{"compound": "Y6ScGaN8", "space_group": "No. 10", "system": "(001) in-plane biaxial strain of -2.4%", "method": "PET-OMAD-S (machine-learned potential)", "volume [Å³ per atom]": 12.9}
{"compound": "CdTe", "method": "WC", "bulk modulus [GPa]": 42, "experiment": "bulk modulus = 42.4 GPa (cubic, 298 K)"}
{"compound": "Cd3STe2", "space_group": "No. 8", "system": "at a pressure of 0.5 GPa", "method": "r²SCAN", "lattice constant a [Å]": 19.35, "lattice constant b [Å]": 4.467, "lattice constant c [Å]": 8.958, "density [g/cm³]": 5.506, "mean distance to the nearest neighbour [Å]": 2.660, "shortest distance from S to its first shell of neighbours [Å]": 2.546}
{"compound": "ZrTi3S8", "space_group": "No. 65", "method": "GFN1-xTB (tight binding)", "remark": "doubtful: it relaxed to a cell whose proportions differ from the given one's by over 8%", "calculated smallest direct gap [eV]": 0.243}
{"compound": "CuAlAsCl", "space_group": "No. 160", "system": "(0001) in-plane biaxial strain of -2.4%", "method": "PBEsol+U", "hole mass (harmonic mean over directions) [m_e]": 0.292, "energy relative to the unstrained cell [meV/atom]": 9.836, "mean in-plane stress, positive in tension [GPa]": -3.102}
{"compound": "Ta4WHfC6", "space_group": "No. 156", "method": "PET-OMAD-S (machine-learned potential)", "lowest optical phonon at the zone centre (negative if imaginary) [cm⁻¹]": 62.05}
{"compound": "SnO2", "space_group": "No. 20", "method": "r²SCAN", "volume [Å³ per atom]": 22.8, "experiment": "SnO2 (P42/mnm): volume = 11.91 Å³/atom (diffraction)"}
{"compound": "BaMnSn2", "space_group": "I4/mmm", "method": "PBEsol", "volume [Å³ per atom]": 29.3}
{"compound": "Cd2HgS3", "space_group": "No. 44", "method": "HSE06@PBE", "calculated band gap [eV]": 1.34}
{"compound": "RuAl2", "space_group": "No. 139", "system": "at a pressure of 8 GPa", "method": "PBEsol", "volume [Å³ per atom]": 13.2}
{"compound": "TlInS3", "space_group": "No. 160", "method": "LDA", "lowest optical phonon at the zone centre (negative if imaginary) [cm⁻¹]": -62.23}
{"compound": "CuGaS2", "space_group": "No. 156", "system": "(10-10) in-plane biaxial strain of +1%", "method": "PBE", "volume [Å³ per atom]": 19.7, "experiment": "unstrained CuGaS2 (I-42d): volume = 18.72 Å³/atom (diffraction)"}